HfS$_3$ (space group P2$_1$/m, monoclinic) / DFT-LDA / mean electron mass 0.58 electron masses
Sr$_2$TaNbN$_2$O$_4$ (space group P4cc, tetragonal) / r2SCAN+rVV10 / mean electron mass 0.57 electron masses
C$_{16}$H$_{22}$Br$_6$F$_2$N$_2$Pb (space group P$\bar{1}$, triclinic) / r2SCAN+D3(BJ) (remark: doubtful: two programs disagree under rVV10) / mean electron mass 2.52 electron masses
AgGa$_4$AlSe$_8$ (space group P$\bar{4}$2m, tetragonal) / HSE03 / mean electron mass 0.17 electron masses
C4H10Br2CuN10 (space group P-1), at 4 GPa / HSE06+D3(BJ) (remark: doubtful) / mean electron mass 5.59 electron masses
ScInAl$_2$O$_6$ (space group Cm, monoclinic) / r2SCAN+D3(BJ) / mean electron mass 0.38 electron masses
Ag2Bi2ZrO4Se2 (space group I4/mmm) / r2SCAN meta-GGA / mean electron mass 0.24 electron masses
CaInAlSe$_4$ (space group I$\bar{4}$, tetragonal), biaxial ε$_∥$ = -2%, (100) plane / HSE06 hybrid DFT / mean electron mass 0.29 electron masses
CuGaSi$_2$O$_6$ (space group R3, rhombohedral), pressure: 5 GPa / DFT (PBEsol) / mean electron mass 0.37 electron masses
Cu$_2$CdSiSeS$_3$ (space group P1, triclinic) / r2SCAN meta-GGA / mean electron mass 0.19 electron masses
Mn4Si7 (space group P-4c2) / DFT (PBEsol) (remark: doubtful) / mean electron mass 5.16 electron masses
TlH$_2$N (space group P2$_1$/m, monoclinic) / rev-vdW-DF2 / mean electron mass 0.34 electron masses
CFN (space group I4mm, tetragonal) / optB88-vdW / mean electron mass 0.82 electron masses
Ag$_3$NbSeTe$_3$ (space group Ima2, orthorhombic), ordered Cm structure with 42% unlike-atom pairs / HLE16 (remark: doubtful) / mean electron mass 2.89 electron masses
Mg$_3$CdZnSeTe$_4$ (space group Cm, monoclinic) / r2SCAN meta-GGA / mean electron mass 0.19 electron masses
Cd$_3$HgTe$_4$ (space group Fmm2, orthorhombic), +1.5% axial strain along [110] at fixed cross-section / r2SCAN meta-GGA / mean electron mass 0.06 electron masses
Cs$_2$SrF$_4$ (space group I4/mmm, tetragonal) / vdW-DF / mean electron mass 0.48 electron masses
C6Al2Cl10N2S4 (space group P-1), +2% uniaxial strain along [001] / r2SCAN+D4 (remark: doubtful) / mean electron mass 2.29 electron masses
KAg$_3$HfTe$_4$ (space group P$\bar{4}$3m, cubic) / M06-SX / mean electron mass 0.42 electron masses
Al6Te2Se3S (space group P3m1), +1% biaxial strain in the (0001) plane / HSE06+D3 / mean electron mass 0.44 electron masses
arsenopyrite-type IrN$_2$, +1% axial strain along [010] at fixed cross-section / DFT (PBEsol) / mean electron mass 1.41 electron masses
AgC$_2$N$_3$ (space group Pnma, orthorhombic), +2.4% (100) biaxial strain, out-of-plane dimension fixed / DFT (PBEsol) (remark: doubtful) / mean electron mass 0.76 electron masses
C$_{10}$H$_8$Cl$_2$CuI$_2$N$_2$ (space group P$\bar{1}$, triclinic), +0.5% [100] uniaxial strain / HSEsol (remark: doubtful) / mean electron mass 2.77 electron masses
RbAlP (space group C2/m, monoclinic), +1.6% [010] uniaxial strain / HSE06 hybrid DFT / mean electron mass 0.45 electron masses
MgBe$_2$Zn$_2$S$_5$ (space group R3m, rhombohedral), -3% (10$\bar{1}$0) biaxial strain, out-of-plane dimension fixed / DFT (PBEsol) / mean electron mass 0.42 electron masses
Rb$_2$SI$_4$ (space group I4/mmm, tetragonal) / r2SCAN meta-GGA / mean electron mass 0.55 electron masses
NaLaCu2I6 (space group R-3) / DFT (PBEsol) (remark: doubtful) / mean electron mass 1.90 electron masses
bismuthinite (Bi$_2$S$_3$), -2% [001] uniaxial strain / r2SCAN+D3(BJ) / mean electron mass 0.51 electron masses [lab value: Bi2S3 (Pnma): electron mass 0.76 m_e (polycrystal, 3.4e+19 carriers per cm³, 295 K)]
C5H12Cl2N2Pd (space group P212121), at 3 GPa / r2SCAN meta-GGA / mean electron mass 5.13 electron masses
SrCaTi4O10 (space group P1), -1% biaxial strain in the (100) plane / DFT (PBEsol) / mean electron mass 1.19 electron masses
KYS$_2$ (space group P6$_3$/mmc, hexagonal) / r2SCAN meta-GGA / mean electron mass 0.60 electron masses
InAlSe$_2$ (space group I$\bar{4}$2d, tetragonal), pressure: 1 GPa / r2SCAN meta-GGA / mean electron mass 0.33 electron masses